DFT results

According to rev-vdW-DF2, Lu2Se3 (R-3m, #166) (constrained to the Lu2S3 lattice) has a hole mass (harmonic mean over directions) of 0.397 m_e and a median energy of the optical transitions of 4.268 eV. According to LAK, AuCs3Ge4 (Pmmn, #59) (remark: doubtful) has a hole mass (harmonic mean over directions) of 0.545 m_e. At the revTPSS level, Al4AsGaSb4 (Imm2, #44) shows a hole mass (harmonic mean over directions) of 0.169 m_e. According to PBEsol, CuMnO2 (P-1) has a hole mass (harmonic mean over directions) of 1.608 m_e and a largest spin moment on one atom of 3.475 μB. As measured, CuMnO2 (P-1) has an ordered moment of 3.05 μB (triclinic, magnetically ordered, powder, for Mn, earlier neutron diffraction). According to HSE06, AgCaFTe (P4/nmm, #129) (remark: doubtful) has a hole mass (harmonic mean over directions) of 0.618 m_e. At the r2SCAN level, HfO6SnZr (P3m1, #156) shows a hole mass (harmonic mean over directions) of 0.963 m_e. According to rVV10, C3H9ClSi (P21/m) (remark: doubtful) has a hole mass (harmonic mean over directions) of 1.883 m_e. At the SCC-DFTB+LJ (tight binding) level, C46H44N6S2 (P-1, #2) (remark: doubtful) shows a hole mass (harmonic mean over directions) of 3.267 m_e. According to mTASK, Pb2S3SeSn2 (I4/mmm, #139) (remark: doubtful: the gap is so narrow that the bands may be inverted) has a hole mass (harmonic mean over directions) of 0.050 m_e. At the r2SCAN level, SrZnS2O8 (P-3) shows a hole mass (harmonic mean over directions) of 2.056 m_e. At the r2SCAN level, Al2InPo4Tl (P4/mcc, #124) (remark: doubtful: the gap is so narrow that the bands may be inverted) shows a hole mass (harmonic mean over directions) of 0.369 m_e. At the mBEEF level, Al4As3CdSbSe (Pm, #6) (+1.5% (100) biaxial strain) shows a hole mass (harmonic mean over directions) of 0.327 m_e. According to vdW-DF-C09, AgF4Y (P4/mmm, #123) (remark: doubtful) has a hole mass (harmonic mean over directions) of 6.789 m_e. According to HSE06, Br6FeNaRb2 (Fm-3m, #225) (remark: not the ground state; doubtful) has a hole mass (harmonic mean over directions) of 1.262 m_e. At the r2SCAN level, BGaP2 (P-4m2, #115) shows a hole mass (harmonic mean over directions) of 0.244 m_e, a shear modulus (Hill average) of 91.02 GPa, a Young's modulus (Hill average) of 217.7 GPa, an elastic constant C11 of 247.7 GPa and an elastic constant C12 of 32.16 GPa. At the HLE17 level, 2H-CuO2Sc (P63/mmc, #194) (uniaxial strain ε = +1.5% along [0001]) (remark: doubtful) shows a hole mass (harmonic mean over directions) of 6.963 m_e. According to r2SCAN, BrCa4ClH6 (C2/m, #12) (uniaxial strain ε = +3% along [010]) has a hole mass (harmonic mean over directions) of 0.276 m_e, an energy relative to the unstrained cell of 2.569 meV/atom and a uniaxial stress, positive in tension of 1.987 GPa. According to MGGAC, InS2Sc (P63/mmc, #194) has a hole mass (harmonic mean over directions) of 0.330 m_e. According to r2SCAN+rVV10, C4H5BrClN3 (P-1, #2) (external pressure of 1 GPa) (remark: doubtful) has a hole mass (harmonic mean over directions) of 1.398 m_e. At the PBEsol level, TiSiO4 (I41/a) (+3% uniaxial strain along [110]) (remark: doubtful) shows a hole mass (harmonic mean over directions) of 1.327 m_e. At the r2SCAN+rVV10 level, Ge4Se3Te (Pm) shows a hole mass (harmonic mean over directions) of 0.363 m_e. According to r2SCAN, NaO3Ta (Pm-3m, #221) (constrained to the NaUO3 lattice) (remark: doubtful) has a hole mass (harmonic mean over directions) of 1.902 m_e. At the r2SCAN+D4 level, zinc-blende CdS (F-43m) (+0.75% shear strain between [110] and [001]) shows a hole mass (harmonic mean over directions) of 0.352 m_e, an energy relative to the unstrained cell of 0.107 meV/atom and a shear stress of 0.191 GPa. As measured, unstrained CdS (phase not stated) has a hole mass of 0.8 m_e (weighted average). According to LDA, C2F3N (Cmc21, #36) (external pressure of 3 GPa) (remark: doubtful) has a hole mass (harmonic mean over directions) of 4.143 m_e.